Calculated properties

| Crystal | Symmetry | lab value | Functional | Result |
|---|---|---|---|---|
| Heusler Mn2VGa | Fm-3m | ordered moment 1.28 μB (for Mn, with roughly 8% anti-site disorder, at 6 K, by neutron diffraction), ordered moment 0.7 μB (for V, with roughly 8% anti-site disorder, at 6 K, by neutron diffraction) | DFT (LDA) | spin moment of manganese 1.13 μ_B; spin moment of vanadium 0.45 μ_B |
| 2-MnP4 | P-1 | - | AM05 | spin moment of manganese 0.00 μ_B |